First-principles data

1. YRhCuZn (F-43m): DFT-PBEsol (remark: without LO-TO splitting) top optical phonon 197 cm⁻¹
2. Cl2 I1 Na1 (#194): MACE-MPA-0 (machine-learned potential) elastic constant C44 1.03 GPa, Poisson's ratio (Hill average) 0.355
3. CsTlPb2Cl6 (R3): DFT-PBEsol static permittivity 17.4
4. B4 Pt1 V3 (#47): DFT-r2SCAN lattice constant a 2.971 Å, lattice constant b 3.106 Å, lattice constant c 8.140 Å, density 8.646 g/cm³, mean distance to the nearest neighbour 1.991 Å
5. Pb2Hg2SeTe3 (R-3m): MS1 (remark: doubtful: it includes the strain energy of another functional's geometry) energy of formation -0.17 eV per atom
6. Au1 Mg1 Pt1 Rh1 (#47): DFT-PBEsol volume 15.2 Å³ per atom
7. NaSnP (P63mc): PBEsol on HSE06 bands + SOC (remark: doubtful) electron mobility at 300 K (in the basal plane) 264.4 cm²/(V s)
8. Al1 C1 Mn4 (#97): DFT-HSE06 volume 9.7 Å³ per atom
9. Co1 Mo1 (#123), (001) biaxial strain, ε = +2%: DFT-r2SCAN calculated band gap 0.00 eV
10. V2Nb2MoWP6 (R3): MACE-MPA-0 (machine-learned potential) elastic constant C44 171.6 GPa, highest zone-centre vibration of the computed cell 366.5 cm⁻¹, energy of mixing from VNbMoP3 and VNbWP3 in the R3 structure -3.221 meV/atom, Poisson's ratio (Hill average) 0.248, longitudinal speed of sound in a polycrystal 7.498 km/s, transverse speed of sound in a polycrystal 4.339 km/s
11. P3 Y1 Zn3 (#194): DFT-PBEsol volume 18.8 Å³ per atom
12. Heusler MgPd2In: r2SCAN+SOC density of states within about 0.2 eV of the Fermi level 0.362 states/eV per atom
13. As2 Ge2 S2 Te3 (#160): r2SCAN+rVV10 density 5.473 g/cm³, mean distance to the nearest neighbour 2.683 Å, lattice constant a 3.919 Å, lattice constant c 50.77 Å, mean distance from the As site to its first shell of neighbours 2.768 Å
14. A15 Mo3Sn, (001) biaxial strain, ε = -2%: DFT-r2SCAN (remark: without LO-TO splitting) top optical phonon 265 cm⁻¹
15. MgGa2Se4 (magnesium gallium selenide) (#82): DFT-PBEsol (remark: without LO-TO splitting) top optical phonon 282 cm⁻¹
16. Al3 As1 Sb2 (#115), using the Ga3AsSb2 cell parameters: DFT-HSE06 calculated band gap 1.40 eV
17. ordered Zr0.75Hf0.25Si (#6): DFT-PBEsol density of states within about 0.2 eV of the Fermi level 0.249 states/eV per atom, shear modulus (Hill average) 100.5 GPa, Young's modulus (Hill average) 247.8 GPa, Poisson's ratio (Hill average) 0.232, longitudinal speed of sound in a polycrystal 6.491 km/s, transverse speed of sound in a polycrystal 3.834 km/s
18. Ge1 Li1 Os1 Ta1 (#216): WC (remark: without LO-TO splitting) top optical phonon 436 cm⁻¹
19. Al1 C3 Ge1 N1 Sn2 (#6): DFT (LDA) energy of mixing from AlSn3C3N and AlGe3C3N in the Pm structure 0.971 meV/atom
20. F6 K2 Lu1 Na1 (#87): DFT-PBEsol (remark: without LO-TO splitting) top optical phonon 493 cm⁻¹
21. Co2 Mg6 Ni3 Rh1 (#71): vdW-DF-cx volume 13.8 Å³ per atom
22. Ag1 Mo6 Rh1 (#200): PET-OMat-S (machine-learned potential) energy of formation 0.19 eV per atom
23. Ru1 W3 (#71): DFT-r2SCAN energy of formation 0.16 eV per atom
24. As1 S1 Sn2 (#166), under uniaxial strain of -3.6% in the [11-20] direction: DFT-r2SCAN volume 23.6 Å³ per atom
25. Ga5Al2As4Sb3 (R3m): SevenNet-0 (machine-learned potential) bulk modulus 49 GPa
26. P1 Pt3 Sr1 (#99): PET-MAD-S 1.6 (machine-learned potential) elastic constant C44 60.70 GPa, Poisson's ratio (Hill average) 0.322, longitudinal speed of sound in a polycrystal 4.034 km/s, transverse speed of sound in a polycrystal 2.069 km/s, elastic Debye temperature 261.7 K [experiment: P1 Pt3 Sr1 (tetragonal distorted antiperovskite (antipolar), P4/nmm): Debye temperature = 190 K (ceramic, calorimetric, specific heat in 9 T field)]
27. Mo1 Nb3 W2 (#38): DFT (LDA) volume 16.2 Å³ per atom
28. ZrPb3O8 (C222): DFT-HSE06 energy of formation -1.40 eV per atom
29. Ag2BiGaS4 (I-4), on the lattice of Ag2BiGaSe4: DFT-r2SCAN static permittivity 15.1
30. O4 Sc2 Zn1 (#160): DFT-PBEsol bulk modulus 162 GPa
31. C1 N4 Nb4 W1 (#187): r2SCAN-L volume 10.9 Å³ per atom
32. ordered Hf0.75Zr0.25GeSb (#107), pressurized to 4 GPa: DFT-PBEsol volume 19.6 Å³ per atom